[DFT-LDA] Ge2As2Te5 [P-3m1], Sb at the As position (SbAs), sublattice concentration 1/8: calculated width of the largest electronic gap close to EF = 0.293 eV, calculated electronic gap between occupied and empty levels = 0.293 eV
[DFT (PBEsol)] MgHfPtPd [F-43m], neutral Pt-on-Mg antisite, 32-atom cell, from the pure elements: E_form = 0.15 eV
[DFT (PBEsol)] ordered InP0.6As0.4 [C2/m], Ge at the P position (GeP) (site 2 of 2), sublattice concentration 1/9: density of states within about 0.4 eV of the Fermi energy = 0.480 states/eV per atom
[N12] Bi4Si3O12 [I-43d], Be at the Si position (BeSi), sublattice concentration 1/6 (remark: doubtful: it includes the strain energy of another functional's geometry): substitutional energy = 5.93 eV
[DFT (PBEsol)] (100)-oriented Nd2Ni2Al surface [Immm], d_slab = 4.1 Å: net magnetization = 1.52 μB/atom
[MACE-MPA-0 (machine-learned potential)] (100)-oriented ZrIrSi surface [Pnma], d_slab = 9.8 Å: surface energy γ = 2.37 J/m²
[r2SCAN+SOC] Ta13Mo3 [Amm2], neutral Ta vacancy (VTa) (site 5 of 7), 32-atom simulation cell, Ta-rich chemical potentials (remark: doubtful: it includes the strain energy of another functional's geometry): E_form = 3.68 eV
[OFR2] Bi3SbAsSe2 [P-1] (remark: doubtful: it includes the strain energy of another functional's geometry): enthalpy of formation = -0.12 eV atom⁻¹
[DFT (PBEsol)] RuTlF6 [R-3m] (remark: without LO-TO splitting): highest phonon wavenumber at q = 0 (without LO–TO splitting) = 631 1/cm
[DFT (PBEsol)] CePd2In [P6_3/mmc]: calculated band gap = 0.00 eV [expt.: band gap 0 eV (a metal, no gap)]
[DFT-LDA] L12 Fe3Ga, Be at the Fe position (BeFe), 16.7% Be substitution: density of states within about 0.4 eV of the Fermi energy = 0.807 states/eV per atom, spin polarization near EF = -45.61 %, total spin magnetic moment of the cell = 9.771 μB, largest local magnetic moment (spin contribution) = 1.984 μB
[TASK] Gd3YO6 [R-3]: largest local magnetic moment (spin contribution) = 6.748 μB
[DFT (PBEsol)] Ca2RhGeSn [C2/m], (010) surface, 4.4 Å film: surface energy γ = 1.08 J/m²
[MACE-MPA-0 (machine-learned potential)] Zr5In [Cmmm]: volume = 22.6 Å³ per atom
[DFT (r2SCAN)] Ba2Pt4Cu5Au [Cmmm]: B0 = 112 GPa
[DFT (PBEsol)] K2NiCl5 [I4mm]: volume = 26.3 Å³ per atom
[SevenNet-0 (machine-learned potential)] Fe2Co7Si3 [Immm]: enthalpy of formation = -0.36 eV atom⁻¹
[hybrid DFT (HSE06)] SrZrO3 [C2/c], (001) surface, 8.3 Å film: EA = 1.82 eV
[DFT (r2SCAN)] Sc2TiAs3 [I4/mmm]: density of states within about 0.2 eV of the Fermi energy = 0.418 states/eV per atom
[hybrid DFT (HSE06)] ZrSe2 [P4/nmm], Bi at the Se position (BiSe) (8-fold site), sublattice concentration 1/16 (remark: doubtful: it includes the strain energy of another functional's geometry): substitutional energy = 2.97 eV
[DFT (PBEsol)] La2PdNiCu [P21/m], (001) surface, 14.0 Å film: WF = 3.31 eV
[hybrid DFT (HSE06)] Cd3ZnS2Te2 [Pm], I at the S position (IS) (next to 4 Cd), sublattice concentration 1/8 (remark: doubtful: it includes the strain energy of another functional's geometry): substitutional energy = 1.60 eV
[DFT-LDA] In7GaAs5Sb3 [R3m], neutral antisite As on the In sublattice (AsIn) (site 5 of 7), 48-atom supercell, elemental reference states (remark: doubtful: it includes the strain energy of another functional's geometry): E_form = 1.72 eV
[HSE12] (110)-oriented AgCu3 surface [P4/mmm], d_slab = 3.8 Å: WF = 4.46 eV
[DFT (PBEsol)] PtPd3Te8 [C2/m], neutral native Pd interstitial (Pd_i), 36-atom supercell, elemental reference states: E_form = 0.13 eV
[DFT (PBEsol)] LiNbO3-type MgTiO3 [R3c], W substituting for Ti, 1 in 8: total spin magnetic moment of the cell = 1.999 μB
[r2SCAN+SOC] Ba2CuGa7 [Cmm2], Sn at the Ga position (SnGa) (site 1 of 5), sublattice concentration 1/21 (remark: doubtful): density of states within about 0.4 eV of the Fermi energy = 0.322 states/eV per atom
[DFT (r2SCAN)] (100)-oriented Cs4RhO4 surface [I4/m], d_slab = 12.9 Å (remark: not the ground state): surface energy γ = 0.37 J/m²
[r2SCAN+rVV10] 1T-PtSe2 [P-3m1]: density of states within about 0.4 eV of the Fermi energy = 0.261 states/eV per atom
[hybrid DFT (HSE06)] NbCoC2 [P4/mmm]: density of states within about 0.4 eV of the Fermi energy = 0.238 states/eV per atom, modulus of rigidity (Hill average) = 174.5 GPa, polycrystalline Young's modulus (Hill) = 437.8 GPa, E_mix (ref. NbC and CoC, both Fm-3m) = 86.56 meV atom⁻¹, ν_VRH = 0.255, polycrystalline longitudinal elastic wave velocity vl = 8.455 km s⁻¹
[hybrid DFT (HSE06)] Rb2OsF6 [P-3m1], neutral Rb vacancy (VRb), 27-atom host supercell (remark: doubtful: the cell's symmetry or starting geometry may have kept it from a lower structure): largest local magnetic moment (spin contribution) = 1.909 μB
[DFT (PBEsol)] Ge2Sb2SeTe4 [Cm], (010) surface, 11.8 Å film: calculated band gap = 0.47 eV [expt.: Ge2Sb2SeTe4 (alloy, R-3m): band gap 0.59 eV (film, FTIR reflectance and ellipsometry)]